Simulation summary

Pd2Ni (space group I4/mmm) was studied in MACE-MPA-0 (machine-learned potential), where its B0 equals 168 GPa.
Within r2SCAN+rVV10, Co2B (space group I4/mcm) is found to have a N(E) within ~0.4 eV of EF of 0.647 states/eV per atom, a spin polarisation in the vicinity of the Fermi level of -59.91 % and a maximum spin magnetic moment on a single atom of 1.445 μB. When Co2B (I4/mcm) is measured, the ordered moment is 0.8 μB (tetragonal CuAl2-type, for Co).
Within PBEsol, Hf2PtGe2 (space group C2/m) is found to have a ΔHf of -0.82 eV per atom.
tetragonal Sc3Se (space group I-4, No. 82) was studied in r2SCAN, where its ΔHf equals -0.85 eV per atom.